{"formula": "CoNiGeSi", "case": "(001) film, about 9 Å thick (on the ordered crystal's own axes)", "xc": "PBE", "density of states within about 0.2 eV of the Fermi level [states/eV per atom]": 0.492}
{"formula": "GeSb2Se2Te2", "sg": "R3m, no. 160", "xc": "rev-vdW-DF2", "formation energy [eV/atom]": -0.16}
{"formula": "WSiC2", "sg": "P3m1, no. 156", "case": "molybdenum at the tungsten position (site 2 of 2), 1 out of 8", "xc": "rev-vdW-DF2", "remark": "doubtful: the cells may differ in a second way, such as a distortion that only some of them made, so their differences needn't come from the stated change", "density of states within about 0.4 eV of the Fermi level [states/eV per atom]": 0.363}
{"formula": "Si3H", "sg": "P-3m1, no. 164", "case": "2D sheet, 2-layer-thick film", "xc": "r2SCAN", "electron affinity [eV]": 3.68}
{"formula": "Li2NbBiO6", "sg": "R-3", "xc": "PBE", "hole mass (harmonic mean over directions) [m_e]": 2.038}
{"formula": "silver indium sulfide", "sg": "Pna2_1, no. 33", "case": "(010) surface plane, 8.2 Å slab", "xc": "PBEsol", "surface energy [J/m2]": 0.39}
{"formula": "Ga3B4As7", "sg": "Cm, no. 8", "case": "neutral arsenic monovacancy (site 5 of 7), 42 atoms per supercell", "xc": "PBEsol", "remark": "doubtful: the moment doesn't fit the electron count, so bands are partly filled on this k-mesh", "calculated gap between filled and empty levels [eV]": 0.000}
{"formula": "GaAl4As3Sb2", "sg": "Cm, no. 8", "case": "silicon at the antimony position (site 1 of 2), 1 out of 6", "xc": "r2SCAN", "substitution energy [eV]": 0.99}
{"formula": "TaSbO5", "sg": "Pm, no. 6", "case": "tin at the antimony position, 1 out of 4", "xc": "PBE", "remark": "doubtful", "net spin moment of the cell [μB]": 0.258, "largest spin moment on one atom [μB]": 0.032}
{"formula": "RuCo4Si10", "sg": "C2/m, no. 12", "case": "iron at the cobalt position (site 1 of 2), 1 out of 8", "xc": "LDA", "density of states within about 0.4 eV of the Fermi level [states/eV per atom]": 0.430}
{"formula": "Cd2SSe", "sg": "P3m1, no. 156", "case": "neutral selenium monovacancy, pure-element reservoirs, 36-atom supercell", "xc": "r2SCAN", "remark": "doubtful: it includes the strain energy of another functional's geometry", "formation energy [eV]": 3.08}
{"formula": "Cd3ZnSSe3", "sg": "R3m", "case": "neutral Zn vacancy, 32-atom cell", "xc": "PBE", "mean outward shift of the defect site's first shell of neighbours [Å]": -0.045, "largest shift of a host atom [Å]": 0.108}
{"formula": "indium antimonide", "case": "silicon at the antimony position, 1 out of 16", "xc": "PBEsol", "lattice constant a [Å]": 6.483, "mean distance from the doped site to its 4 nearest neighbours [Å]": 2.588, "change in volume per atom [%]": -1.685}
{"formula": "CdHg4ZnSe6", "sg": "Cm, no. 8", "case": "(010) surface plane, 19.2 Å slab", "xc": "MACE-MPA-0 (machine-learned potential)", "surface energy [J/m2]": 0.13}
{"formula": "Ga2NAs", "sg": "R3m", "case": "C substituting for N, 1 in 7", "xc": "PBE", "remark": "doubtful: it includes the strain energy of another functional's geometry", "substitution energy [eV]": 1.23}
{"formula": "Fe", "sg": "Cmcm", "xc": "PBE", "remark": "doubtful", "density of states within about 0.4 eV of the Fermi level [states/eV per atom]": 1.248}
{"formula": "TaMoSe4", "sg": "Pmmn, no. 59", "case": "2D sheet, 2-layer-thick film", "xc": "optB88-vdW", "calculated band gap [eV]": 0.00}
{"formula": "L10 CoPd", "xc": "revPBE", "calculated band gap [eV]": 0.00, "expt.": "Pd0.5Co0.5 (alloy): band gap 0 eV (metallic, no gap)"}
{"formula": "Na2PdC2", "sg": "P-3m1", "case": "B substituting for C, under -1.2% of biaxial strain in the (0001) plane (on the ordered crystal's own axes), 8.33% B", "xc": "HSE06", "calculated gap between filled and empty levels [eV]": 0.542, "net spin moment of the cell [μB]": 1, "largest spin moment on one atom [μB]": 0.280}
{"formula": "stishovite (SiO2)", "sg": "P42/mnm", "case": "(100) surface, 6.4 Å film", "xc": "PBE+D3", "calculated smallest direct gap [eV]": 4.617, "expt.": "bulk SiO2 (P42/mnm): optical gap 8.75 eV (single crystal, 290 K, optical absorption threshold)"}
{"formula": "Ge3Si", "sg": "P3m1, no. 156", "case": "tin at the germanium position (site 5 of 9), 1 out of 27", "xc": "PBEsol", "calculated gap between filled and empty levels [eV]": 0.000}
{"formula": "AlBAsSb", "sg": "R3m, no. 160", "case": "(11-20) surface plane, 3.9 Å slab", "xc": "PBE", "ionization energy [eV]": 5.28}
{"formula": "Ca2SrPBi", "case": "slab model of the (110) surface, with a thickness of about 9 Å, orientation given in the ordered crystal's own axes", "xc": "PBE", "lattice constant a [Å]": 6.142, "lattice constant b [Å]": 8.650, "mean distance to the nearest neighbour [Å]": 2.928, "height between the outermost atoms [Å]": 6.230}
{"formula": "Zn2PI", "sg": "R3m, no. 160", "case": "(11-20) surface plane, 6.0 Å slab", "xc": "PBEsol", "surface energy [J/m2]": 0.36}